How well do first-principles methods describe YOF (R-3m)?

Density
- calculated, r2SCAN+rVV10: 4.84 g/cm³
- experiment: 5.23 g/cm³ (rhombohedral, powder, X-ray density, X-ray diffraction)

Band gap
- calculated, r2SCAN+rVV10: 5.34 eV
- calculated, HSE06: 6.52 eV
- calculated, G₀W₀@r2SCAN: 7.38 eV
- experiment: 7.2 eV (powder)

Volume
- calculated, r2SCAN+rVV10: 14.16 Å³/atom
- experiment: 13.10 Å³/atom (diffraction)